DFT results

Task: estimate the PBE0@PBE result for a (001) film of silicon dioxide (slab thickness of about 9 Å).
Answer: computed band gap 6.33 eV

Task: estimate the AM05 result for HfTi₂N₃ (Immm).
Answer: computed band gap 0.00 eV

Task: estimate the WC result for the (11-20) surface of CuPt-ordered Ga2PAs (R3m) (7.8 Å film).
Answer: computed band gap 1.05 eV
In experiments on bulk GaP0.5As0.5 (alloy, F-43m), the band gap is 2.05 eV.

Q: What does HSE06@PBE give for a sheet of Janus SnSSe (P3m1) (3-layer stack)?
A: The computed band gap is 1.25 eV.
When SnSSe (alloy, P-3m1) is measured, the band gap is 1.59 eV (nanostructure, diffuse reflectance).

Task: estimate the rev-vdW-DF2 result for a sheet of Sn₂SSe (Pmc2₁) (number of layers: 1).
Answer: computed band gap 1.17 eV

Q: What does mBJ give for AlGaAs₂ (Cm)?
A: The computed band gap is 1.88 eV.

Task: estimate the HSE06 result for ScInN2 (P4/mmm).
Answer: computed band gap 1.41 eV

Task: estimate the PBEsol result for M-yttrium tantalate.
Answer: computed band gap 4.07 eV
Experimentally, it has an optical gap of 5.0 eV (single crystal, absorption edge from Tauc plots of polarized transmittance).

Q: What does r2SCAN0 give for CsRbGa₂S₄ (C2)?
A: The computed band gap is 5.22 eV.

Task: estimate the AM05 result for InAl₂As₃ (I4̄m2).
Answer: computed band gap 1.02 eV

Task: estimate the optB88-vdW result for a (110) film of BeNi (about 11 Å thick, with Ga for the outermost Be).
Answer: computed band gap 0.00 eV

Task: estimate the HSE06@PBE result for a (100)-oriented surface of alpha-PbO2-type germanium oxide (4.3 Å thick).
Answer: computed band gap 3.72 eV
Measurements on bulk GeO2 (rutile, P42/mnm) find a band gap of 4.68 eV (10 K, optical absorption).

Task: estimate the PBE+D2 result for alpha-cobalt (P6₃/mmc).
Answer: computed band gap 0.00 eV
Experimentally, it has a band gap of 0 eV (a metal, no gap).

Task: estimate the PBEsol result for lithium hexafluorotitanate (P4₂/mnm).
Answer: computed band gap 4.59 eV

Task: estimate the LDA result for CoNi₂Si₆ (Immm).
Answer: computed band gap 0.00 eV

Q: What does PBE give for scheelite hafnium germanate?
A: The computed band gap is 4.39 eV.

Task: estimate the rVV10 result for a sheet of boron nitride (P6̄m2) (4-layer stack).
Answer: computed band gap 4.31 eV
When BN (P-6m2) is measured, the optical gap is 5.83 eV (film, 1 layer, UV-vis absorption).

Q: What does optB86b-vdW give for V₃Bi₂ (R3̄m)?
A: The computed band gap is 0.00 eV.

Q: What does PBE0@PBE give for a (010)-oriented surface of Cd₃HgZnTe₅ (Cm) (6.8 Å thick)?
A: The computed band gap is 2.79 eV.

Q: What does HSE06@PBE give for a (110)-oriented surface of gallium(III) phosphide (7.7 Å thick)?
A: The computed band gap is 1.87 eV.
When bulk GaP (zinc blende, F-43m) is measured, the band gap is 2.26 eV (indirect).

Q: What does PBEsol give for a (110) film of CaTe (about 9 Å thick, with Mg for the outermost Ca)?
A: The computed band gap is 0.92 eV.

Q: What does HSE06@PBE give for Ga₃Al₂P₅ (Cm)?
A: The computed band gap is 2.17 eV.

Q: What does PBEsol give for Al₂Ga₂PAs₂Sb (Cm)?
A: The computed band gap is 0.52 eV.

Q: What does PBE give for a (110)-oriented surface of cubic scandium mononitride (9.6 Å thick)?
A: The computed band gap is 0.49 eV.
In the lab, bulk ScN (Fm-3m) shows a band gap of 0.9 eV.